First-principles data

* Y2ScInN4 (Pmmm, #47): GGA-PBEsol calculated direct gap Eg,dir 0.596 eV
* W2MoSi6 (C222): HSE calculated direct gap Eg,dir 1.044 eV
* Ba3SrHf2O8 (Amm2, #38): r²SCAN calculated direct gap Eg,dir 4.153 eV
* AlGa3N4 (P3m1), -1.5% uniaxial strain along [11-20]: AM05 calculated direct gap Eg,dir 2.297 eV [experimental value: AlGa3N4 (alloy, P63mc): band gap 3.95 eV (film, 106 nm, 300 K, spectroscopic ellipsometry)]